r²SCAN+rVV10 predicts that CrGa2Se4 [P-3m1] has a net magnetic moment of 0.55 μB/atom.
r²SCAN+D3(BJ) gives Li2OsCl6 [No. 148] a net magnetic moment of 0.22 μB/atom.
GGA-PBEsol predicts that MgMnCo2 [P4/mmm] (-1.5% biaxial strain in the (001) plane) has a net magnetic moment of 0.82 μB/atom.
r²SCAN predicts that GdGa3O6 [R3] has a net magnetic moment of 0.70 μB/atom.
HSE predicts that Ba2RuSnO6 [P4/mmm] (remark: doubtful) has a net magnetic moment of 0.20 μB/atom.
LDA+U predicts that NiCN2 [P-6m2] (at 4 GPa) has a net magnetic moment of 0.00 μB/atom.
vdW-DF-cx gives SrCr2C2 [No. 139] (-0.5% biaxial strain in the (001) plane) a net magnetic moment of 0.14 μB/atom.
HSE gives Y2TiInN [No. 123] (on the lattice of Y2HfInN) a net magnetic moment of 0.35 μB/atom.
PBEsol+U predicts that NiSnF6 [No. 148] (at 10 GPa) has a net magnetic moment of 0.25 μB/atom.
GGA-PBEsol gives Ba2LaRuO6 [No. 2] (at 8 GPa) (remark: not the ground state) a net magnetic moment of 0.30 μB/atom.
r²SCAN+SOC gives Mn2Ge [No. 194] (+1% biaxial strain in the (0001) plane) a net magnetic moment of 2.19 μB/atom.
r²SCAN+rVV10 predicts that titanium ditelluride (TiTe2) [No. 139] has a net magnetic moment of 0.47 μB/atom.
r²SCAN+SOC gives FeHCl6 [No. 12] (at 2 GPa) a net magnetic moment of 0.00 μB/atom.
r²SCAN+SOC predicts that Eu4SeTe3 [No. 166] has a net magnetic moment of 3.48 μB/atom.
DFT-LDA predicts that ScPdNiGa [No. 216] (on the lattice of TiPdNiGa) has a net magnetic moment of 0.00 μB/atom.
DFT-LDA predicts that Co4GeSi [No. 123] (on the lattice of Pt4GeSi) has a net magnetic moment of 0.50 μB/atom.
GGA-PBEsol predicts that YMnPb [No. 194] (on the lattice of ScMnPb) has a net magnetic moment of 0.89 μB/atom.
DFT-LDA gives cesium hexafluoroosmate(V) (CsOsF6) [No. 166] a net magnetic moment of 0.38 μB/atom.
r²SCAN+rVV10 predicts that NaRuF6 [R-3] (+1% biaxial strain in the (0001) plane, other dimensions held) has a net magnetic moment of 0.38 μB/atom.
WC gives Ti4CoAg [No. 123] a net magnetic moment of 0.07 μB/atom.
HSE gives Mn3HgS2Te2 [No. 156] (remark: not the ground state) a net magnetic moment of 1.88 μB/atom.
GGA-PBEsol gives ilmenite-type nickel titanate (+4.5% uniaxial strain along [1-100]) (remark: not the ground state) a net magnetic moment of 0.40 μB/atom. Experimentally, unstrained NiTiO3 (R-3) has a saturation moment per atom of 0.446 μB (in a saturating field, 1.5 K, pulsed-field magnetisation).
GGA-PBEsol gives BaCoNiSb2 [No. 119] a net magnetic moment of 0.19 μB/atom.
DFT-LDA predicts that Ni7Ag [No. 225] (on the lattice of Pd7Ag) has a net magnetic moment of 0.56 μB/atom.